Simulation summary

## Ti2SnS3Se3, isolated sheet
GGA-PBE results
remark: doubtful
work function: 5.6 eV

## Ti3Co [Pm-3m]
GGA-PBEsol results
density: 5.808 g/cm³
mean distance to the nearest neighbour: 2.736 Å
lattice constant a: 3.869 Å
mean distance from Ti to its 12 nearest neighbours: 2.736 Å
mean distance from Co to its 12 nearest neighbours: 2.736 Å

## W5Mo2 [C2/m], (001) slab, 15.8 Å thick layer
optB88-vdW results
density of states within about 0.2 eV of the Fermi level: 0.690 states/eV per atom

## Zn3STe2 [Cm], (010) slab, 18.9 Å thick layer
GGA-PBE results
calculated smallest direct gap: 1.154 eV

## ordered Sn0.125Ge0.125Si0.75O2 [C2]
HSE06@PBE results
calculated band gap: 5.9 eV

## ordered Ga0.6Al0.4As0.2Sb0.8 [Cm], neutral vacant antimony site (Va(Sb)) (site 3 of 4), cell size N_atoms = 30
GGA-PBEsol results
mean outward shift of the defect site's first shell of neighbours: -0.333 Å
largest shift of a host atom: 1.268 Å

## MoAl5 [R-3c], molybdenum-site chromium (Cr(Mo)), 1 out of 8
MACE-MPA-0 (machine-learned potential) results
substitution energy: 1.4 eV

## ordered In0.5Ga0.5S0.5Te0.25Se0.25 [P31m], neutral tellurium antisite on the indium site (Te(In)) (next to 1 In, 2 Se and 1 Te), cell size N_atoms = 24
GGA-PBEsol results
remark: doubtful
net spin moment of the cell: 0.001 μB
largest spin moment on one atom: 0.000 μB

## NaAgSc2Te2Se2 [P4/mmm], silver-site magnesium (Mg(Ag)), 1 out of 4
r²SCAN results
remark: doubtful: it includes the strain energy of another functional's geometry
substitution energy: -2.0 eV

## ordered Cd0.5Zn0.5Se [R3m], (11-20) slab, 8.3 Å thick layer
GGA-PBEsol results
calculated band gap: 1.6 eV
measured: bulk Cd0.5Zn0.5Se (alloy, F-43m): band gap = 2.1 eV (experimental value quoted from Adachi's 2009 compilation)

## La2Ni2In [P4/mbm]
LDA results
density of states within about 0.2 eV of the Fermi level: 0.673 states/eV per atom

## Hf3As2S3 [P-62m], arsenic-site phosphorus (P(As)), 1 out of 6
PET-OMat-S (machine-learned potential) results
substitution energy: -0.1 eV

## hcp nickel, (0001) slab, 6.1 Å thick layer
GGA-PBEsol results
calculated band gap: 0.0 eV
measured: bulk Ni (Fm-3m): band gap = 0 eV (a metal, no gap)

## matlockite-type BaFCl [P4/nmm]
mBJ results
calculated widest gap near the Fermi level: 7.043 eV
calculated gap between filled and empty levels: 7.043 eV

## TiRuNiAl [P4mm], Sc substituting for Ti, 12.5% Sc
RPBE results
density of states within about 0.4 eV of the Fermi level: 0.413 states/eV per atom

## bcc indium metal, (111) slab, 14.3 Å thick layer
r2SCAN+rVV10 results
remark: doubtful
density of states within about 0.2 eV of the Fermi level: 0.397 states/eV per atom

## GeSiC2 [R3m]
HSE06@PBE results
calculated band gap: 2.3 eV

## La4S5O [Cm], (010) slab, 8.6 Å thick layer
PBE+D3(BJ) results
remark: doubtful: it includes the strain energy of another functional's geometry
surface energy: 0.9 J/m²

## VPO5 [C2/m], Si substituting for P, 1 in 4
GGA-PBEsol results
lattice constant a: 9.019 Å
lattice constant b: 6.229 Å
lattice constant c: 6.237 Å
mean distance from the doped site to its 4 nearest neighbours: 1.640 Å
change in volume per atom: 2.153 %

## InAlAsSb [R3m], (11-20) surface, 7.8 Å film
GGA-PBEsol results
surface energy: 0.4 J/m²

## W3MoO12 [P4]
r²SCAN results
calculated widest gap near the Fermi level: 1.009 eV
calculated gap between filled and empty levels: 1.009 eV

## ordered Cd0.5Zn0.5Cl2 [C2/m]
HSE06@PBE results
calculated smallest direct gap: 5.175 eV

## aluminium trichloride (AlCl3) [C2/m], neutral oxygen interstitial defect (O(i)), (001) biaxial strain ε = -1.5%, 32-atom cell, Al-rich limit
MACE-MPA-0+D3(BJ) (machine-learned potential) results
defect formation energy: -0.1 eV

## Sb2Se3 [Pnma], sheet, 2 layers
PET-OMAD-S+D3(BJ) (machine-learned potential) results
cleavage energy: 0.8 J/m²

## NbW2Mo2 [C2/m]
GGA-PBE results
lattice constant a: 13.21 Å
lattice constant b: 4.515 Å
lattice constant c: 2.767 Å
density: 13.26 g/cm³
mean distance to the nearest neighbour: 2.740 Å
β of the conventional cell: 98.12 °

## ordered HfS1.5Se0.5 [P3m1], sulfur-site antimony (Sb(S)) (site 1 of 3), 1 out of 12
r2SCAN+rVV10 results
remark: doubtful
net spin moment of the cell: 0.444 μB
largest spin moment on one atom: 0.117 μB

## chalcopyrite CGSe, (110) slab, 9.8 Å thick layer
GGA-PBE results
remark: doubtful: it includes the strain energy of another functional's geometry
surface energy: 0.3 J/m²

## Re3Se4Cl [P-1], sheet, 2 layers
PBE+D3(BJ) results
ionization potential: 6.3 eV

## SiSSe, selenium-site arsenic (As(Se)) in a sheet, 1 out of 12
GGA-PBE results
remark: doubtful
net spin moment of the cell: 0.987 μB

## Sn3S2Se4 [P3m1], neutral vacant sulfur site (Va(S)) (site 1 of 2), relative to the pure elements, supercell of 36 atoms
BLYP+D3(BJ) results
remark: doubtful: it includes the strain energy of another functional's geometry
defect formation energy: 1.8 eV

## ScInAlBP4 [Cm]
GGA-PBE results
remark: doubtful: it includes the strain energy of another functional's geometry
energy of formation: -0.3 eV per atom

## ZrTaC2 [P4/mmm], tantalum-site molybdenum (Mo(Ta)), -1.6% (001) epitaxial strain, dopant fraction 1/8
LDA results
density of states within about 0.4 eV of the Fermi level: 0.268 states/eV per atom